Task: estimate the DFT-HSE06 result for ScBiS in P4/nmm.
Answer: computed band gap 0.00 eV

Q: What does PBEsol+SOC give for Nb in Im-3m?
A: The computed band gap is 0.00 eV.
When Nb (Im-3m) is measured, the band gap is 0 eV (a metal, no gap).

Q: What does HSE06+D3 give for Hf2TeSeH2Br2 in Pm?
A: The computed band gap is 2.27 eV.

Task: estimate the DFT-PBEsol result for MnRuRhGa in R3m (at 6 GPa).
Answer: computed band gap 0.00 eV

Q: What does DFT-HSE06 give for NiAl₄ in I4/m (+2.4% biaxial strain in the (001) plane, other dimensions held)?
A: The computed band gap is 0.00 eV.

Q: What does DFT-PBEsol give for FeCo₃Zn₄ in P4/mmm (on the lattice of FeCo3Al4)?
A: The computed band gap is 0.00 eV.

Q: What does MS0 give for Zr₃TiSb₂As₂ in P3̄m1 (P3m1 order with 5% unlike pairs) (remark: doubtful: a label or description may not fit the structure that was computed)?
A: The computed band gap is 0.00 eV.

Task: estimate the AM05 result for Co3Si in P63/mmc (+2% uniaxial strain along [0001]).
Answer: computed band gap 0.00 eV
Experimentally, unstrained Co3Si (phase not stated) has a band gap of 0 eV (metallic, no gap).

Q: What does r2SCANh give for CsInVCl₆ in P312 (spins up-up-down-down)?
A: The computed band gap is 2.18 eV.

Task: estimate the HSE06+D3(BJ) result for SnS2 in R-3m (at 3 GPa).
Answer: computed band gap 2.00 eV
As measured, SnS2 (P-3m1) at ambient pressure has a band gap of 2.2 eV (298 K, direct).

Task: estimate the DFT-HSE06 result for MgCdS₂ in P3m1 (on the lattice of MgZnS2).
Answer: computed band gap 3.41 eV

Task: estimate the DFT-HSE06 result for BaBF5 in Pmn21 (+1.5% biaxial strain in the (001) plane).
Answer: computed band gap 9.73 eV

Q: What does DFT-HSE06 give for InAl₃STe₅ in Cm (at 4.5 GPa)?
A: The computed band gap is 1.06 eV.

Q: What does DFT-HSE06 give for Y₂S₂Se in C2/m?
A: The computed band gap is 2.24 eV.

Task: estimate the DFT (LDA) result for KCO₂H in Cmcm.
Answer: computed band gap 4.09 eV

Q: What does MS0 give for Co₄Ga₃Sn in P4/mmm (+1.5% uniaxial strain along [100], other dimensions held)?
A: The computed band gap is 0.00 eV.

Task: estimate the DFT-r2SCAN result for MnFe3PtNi3 in Imm2 (-0.5% biaxial strain in the (001) plane).
Answer: computed band gap 0.00 eV

Task: estimate the DFT-HSE06 result for Bi2Ge2O7 in Fd-3m (+2.4% uniaxial strain along [001]).
Answer: computed band gap 3.73 eV

Q: What does HSE12s give for gamma-TiCu in P4/nmm (+0.75% shear strain between [110] and [001])?
A: The computed band gap is 0.00 eV.

Q: What does WC give for chalcopyrite AgGaSe2 in I-42d (at 1 GPa)?
A: The computed band gap is 0.31 eV.
As measured, AgGaSe2 (I-42d) at ambient pressure has a band gap of 1.83 eV.

Task: estimate the DFT-HSE06 result for CaNiGe2 in Cmcm.
Answer: computed band gap 0.00 eV

Q: What does DFT-PBEsol give for Au2CoSn in P4/mmm?
A: The computed band gap is 0.00 eV.

Task: estimate the DFT-r2SCAN result for TaSe₂ in Fmm2 (+2% biaxial strain in the (010) plane).
Answer: computed band gap 0.00 eV
Experimentally, unstrained TaSe2 (2H, P63/mmc) has a band gap of 0 eV (a metal, no gap).

Q: What does DFT-HSE06 give for GeCu2O4 in C2/c (-0.5% biaxial strain in the (110) plane)?
A: The computed band gap is 3.17 eV.

Task: estimate the PBEsol+DMFT result for Sr₂FeZnO₆ in Fm3̄m.
Answer: computed band gap 0.00 eV

Task: estimate the r2SCANh result for Ni4SnSiO8 in F-43m (spins parallel).
Answer: computed band gap 2.84 eV

Q: What does DFT-HSE06 give for HfTiNi₂Si₂ in R3m (-1.5% biaxial strain in the (0001) plane, other dimensions held)?
A: The computed band gap is 0.97 eV.

Q: What does DFT-PBEsol give for HfZrB₄ in P6/mmm (-1% biaxial strain in the (10-10) plane)?
A: The computed band gap is 0.00 eV.

Task: estimate the DFT-HSE06 result for TiPtTe₄ in P2/m (at 1.5 GPa).
Answer: computed band gap 0.00 eV

Task: estimate the DFT-r2SCAN result for HfSnS₂Te₂ in Imma (-2.4% biaxial strain in the (001) plane).
Answer: computed band gap 0.00 eV

Q: What does DFT (LDA) give for stannite-type Cu₂CdSiTe₄ (+2.4% biaxial strain in the (110) plane, other dimensions held) (remark: doubtful: the gap is so narrow that the bands may be crossed or inverted)?
A: The computed band gap is 0.12 eV.

Q: What does DFT-HSE06 give for Ti₄MoGeSi₂ in Imm2 (-1.2% biaxial strain in the (001) plane)?
A: The computed band gap is 0.00 eV.